DFT results

Task: estimate the MACE-MPA-0 (machine-learned potential) result for Ba₂Mg₂SiGe in Pmc2₁, #26.
Answer: V/N 29 A^3/atom

Q: What does TM give for CuAg₂Al₃S₆ in C2, #5?
A: The V/N is 20 A^3/atom.

Q: What does DFT (PBEsol) give for Au₂ZnGeTe₄ in I4̄, #82?
A: The V/N is 29 A^3/atom.

Task: estimate the rigid-ion Morse (force field) result for ZrO2 in P42/nmc (remark: doubtful).
Answer: V/N 11 A^3/atom
In the lab, it shows a volume of 11.13 Å³/atom (diffraction).

Task: estimate the MACE-MPA-0 (machine-learned potential) result for NbCu₂ in P6/mmm, #191.
Answer: V/N 14 A^3/atom

Q: What does r2SCAN meta-GGA give for K₃Na₂AgTe₃ in Amm2, #38?
A: The V/N is 32 A^3/atom.

Task: estimate the vdW-DF3-opt2 result for LiSeS₇ in Cm, #8.
Answer: V/N 21 A^3/atom

Q: What does DFT (PBEsol) give for Zr2AuGa in I4/mmm?
A: The V/N is 19 A^3/atom.

Q: What does DFT-LDA give for Zr3SeS2 in R32?
A: The V/N is 18 A^3/atom.

Task: estimate the HSEsol+SOC result for YNbO4 in P2/c.
Answer: V/N 12 A^3/atom
In experiments on YNbO4 (C2/c), the volume is 12.36 Å³/atom (diffraction).

Task: estimate the DFT (PBEsol) result for manganese hexafluorotitanate (MnTiF₆) in Fm3̄m, #225 (+1% uniaxial strain along [111]).
Answer: V/N 15 A^3/atom

Task: estimate the r2SCAN meta-GGA result for RuPtNi₂Ge₂ in P4mm, #99.
Answer: V/N 13 A^3/atom

Q: What does HSE06 hybrid DFT give for CuIn in P6₃/mmc, #194?
A: The V/N is 19 A^3/atom.

Task: estimate the vdW-DF3-opt2 result for Co2NiGa3 in P4/mmm.
Answer: V/N 12 A^3/atom

Task: estimate the PET-OMAD-S (machine-learned potential) result for Sn₃GeO₈ in Cmmm, #65.
Answer: V/N 11 A^3/atom

Q: What does r2SCAN meta-GGA give for Au₃SnSb₂ in I4/mmm, #139?
A: The V/N is 23 A^3/atom.